First-principles data

At the GGA-PBEsol level, Cd3GeTe4 in Pm-3m shows a volume per atom of 27 Å3/atom. According to r²SCAN+D3(BJ), C10H18Br2N4S2Sn in P-1 (under an applied pressure of 6 GPa) has a volume per atom of 9 Å3/atom. In experiments on C10H18Br2N4S2Sn (P-1) at ambient pressure, the volume is 11.75 Å³/atom (293 K, diffraction). According to r²SCAN, CuGaO2 in Pna21 (-1.6% biaxial strain in the (010) plane) has a volume per atom of 12 Å3/atom. In the lab, unstrained CuGaO2 (Pna21) shows a volume of 11.90 Å³/atom (293 K, diffraction). At the PET-OMat-S (machine-learned potential) level, Ta4TiV3Fe4 in P2/m shows a volume per atom of 14 Å3/atom. According to HSE06, MoNi3 in Pmmn ((010)-plane biaxial strain: +2.4%) has a volume per atom of 12 Å3/atom. Experiment gives unstrained MoNi3 (Pmmn) a volume of 11.90 Å³/atom (diffraction). At the SevenNet-l3i5 (machine-learned potential) level, RuCoAg2Al6 in P3m1 (-1.2% biaxial strain in the (10-10) plane) shows a volume per atom of 16 Å3/atom. According to PET-OMat-S (machine-learned potential), Sn3Ge2SiN8 in R3m (+0.5% axial strain in the [1-100] direction) has a volume per atom of 12 Å3/atom. According to GGA-PBEsol, BaRh2Bi2 in I4/mmm has a volume per atom of 25 Å3/atom. At the r²SCAN level, LiIn5S4Se4 in P-42m shows a volume per atom of 27 Å3/atom. At the r²SCAN level, GaBi in I4/m (at 4 GPa) shows a volume per atom of 24 Å3/atom. At the r²SCAN+rVV10 level, FeB in P-6m2 shows a volume per atom of 8 Å3/atom. In the lab, FeB (Pnma) shows a volume of 8.23 Å³/atom (300 K, diffraction). According to r²SCAN, HfZrMg4 in Immm has a volume per atom of 22 Å3/atom. At the SevenNet-l3i5 (machine-learned potential) level, V3NbCo2 in P4/mmm shows a volume per atom of 13 Å3/atom. According to r²SCAN+D3(BJ), CSe2 in Pbcn has a volume per atom of 30 Å3/atom. According to r²SCAN, Au3Ag in Pmm2 has a volume per atom of 18 Å3/atom. At the GGA-PBEsol level, cubic Laves phase LaNi2 shows a volume per atom of 16 Å3/atom. Experimentally, it has a volume of 16.56 Å³/atom (diffraction). According to GGA-PBEsol, Ni3AgSn2Sb in Cm (under an applied pressure of 12 GPa) has a volume per atom of 16 Å3/atom. According to r²SCAN, In2SnTe in I-42d has a volume per atom of 37 Å3/atom. According to r²SCAN+rVV10, C4H2N2Te4 in P2_1/c (under an applied pressure of 4.5 GPa) (remark: doubtful: it relaxed to a cell whose proportions differ from the given one's by over 8%) has a volume per atom of 15 Å3/atom. At the GGA-PBEsol level, BeZnHg4S2Se4 in Cm shows a volume per atom of 24 Å3/atom. At the r²SCAN level, CdMg5S6 in P3m1 shows a volume per atom of 23 Å3/atom. According to r²SCAN, Cu2ZnGa2S5 in Cm ((010)-plane biaxial strain: +1.2%) has a volume per atom of 19 Å3/atom. According to GGA-PBEsol, Co2VSi2 in I4/mmm has a volume per atom of 12 Å3/atom. At the r²SCAN level, Cr2As in Fm-3m (remark: not the ground state; doubtful) shows a volume per atom of 17 Å3/atom. As measured, Cr2As (P4/nmm) has a volume of 13.64 Å³/atom (diffraction).